Calculated properties

Q: What does DFT-HSE06 give for RbDyO2 (rubidium dysprosium oxide) (space group #194) (remark: 4f levels left out)?
A: The calculated electronic band gap is 5.28 eV.

Q: What does r2SCAN+rVV10 give for GaAlS3 (gallium aluminum sulfide) (space group #164) (nonmagnetic calculation)?
A: The density is 3.21 g/cc and the cohesive energy (E_coh) is 4.22 eV/atom.

Q: What does DFT-r2SCAN give for the (010) surface plane of NaBTeO5 (space group #33) (remark: may be polar)?
A: The γ_surf is 1.17 J/m².

Task: estimate the DFT-r2SCAN result for Ti6N5 (titanium nitride) (space group #193).
Answer: net spin moment 0.00 μB per atom

Task: estimate the r2SCAN+rVV10 result for Y2O2Se (space group #139).
Answer: net spin moment 0.00 μB per atom

Q: What does r2SCAN+U give for GaVO4 (space group I-4)?
A: The density is 2.63 g/cc and the E_hull (compound itself excluded from the hull) is 36 meV/atom.

Task: estimate the r2SCAN+U result for RbBa23Co7O36(NO4) (space group #6).
Answer: E_f -2.32 eV/atom

Q: What does DFT-r2SCAN give for Nb5Si3B (space group #193)?
A: The calculated electronic band gap is 0.00 eV.

Q: What does DFT-HSE06 give for pyrite-type SnO2 (space group Pa-3)?
A: The volume is 11.0 Å3/atom.
Experimentally, SnO2 (P42/mnm) has a volume of 11.92 Å³/atom (diffraction).

Q: What does DFT-r2SCAN give for LuNi3 intermetallic (space group #115)?
A: The bulk elastic modulus is 153 GPa.

Q: What does DFT-r2SCAN give for the (0001) surface of Ti3Pt2C2 (space group R-3m)?
A: The vacuum work function is 4.28 eV.

Task: estimate the DFT-r2SCAN result for Ag15AuHg3In5 intermetallic (space group #12).
Answer: density 10.94 g/cc, cohesive energy (E_coh) 2.52 eV/atom and electronic DOS g(EF) 0.293 per eV per atom

Q: What does HSEsol give for Au5In6Se12I (space group #42)?
A: The volume is 29.0 Å3/atom.

Task: estimate the DFT-r2SCAN result for Zn6SiCl16 (space group #217).
Answer: net spin moment 0.00 μB per atom

Task: estimate the DFT-r2SCAN result for Fe4Pt5 intermetallic (space group #139) (remark: the magnetic order is undecided).
Answer: net spin moment 1.66 μB per atom

Task: estimate the r2SCANh result for Li11ScZr4Nb4Te8O48 (space group #1).
Answer: volume 11.2 Å3/atom

Task: estimate the DFT-r2SCAN result for the (101) surface plane of Ca5Al6V4O24 (calcium aluminum vanadium oxide) (space group #98).
Answer: γ_surf 1.19 J/m²

Q: What does DFT-r2SCAN give for AgCd2InSe4 (silver cadmium indium selenide) (space group #121)?
A: The E_f is -0.65 eV/atom.

Task: estimate the r2SCAN with independent particles and HSE06's gap, at long wavelengths result for AgSbO3 (space group Pmma) (gap: HSE06, wavelength: 589, thickness: 500).
Answer: independent-particle refractive index in the long-wavelength limit 2.06 and IPA birefringence Δn(0) in the static limit 0.031

Task: estimate the DFT-HSE06 result for Rb2Sn2O3 (rubidium tin oxide) (space group #199).
Answer: calculated direct band gap 2.15 eV and bandgap calculated with spin–orbit coupling (SOC) 2.02 eV

Q: What does DFT-r2SCAN give for YPd5Hg4 intermetallic (space group #139)?
A: The E_f is -0.41 eV/atom.

Q: What does DFT-HSE06 give for NaCuO (sodium copper oxide) (space group #139)?
A: The calculated direct band gap is 2.81 eV.

Q: What does DFT-r2SCAN give for Li2Ca6Mg3ZrS12 (space group Cm)?
A: The optical dielectric constant calculated with r2SCAN is 5.20.

Q: What does DFT-r2SCAN give for W4CoNiB4 (space group Pmmm)?
A: The density is 14.60 g/cc, the E_hull (compound itself excluded from the hull) is 1 meV/atom, the cohesive energy (E_coh) is 7.03 eV/atom and the electronic DOS g(EF) is 0.38 per eV per atom.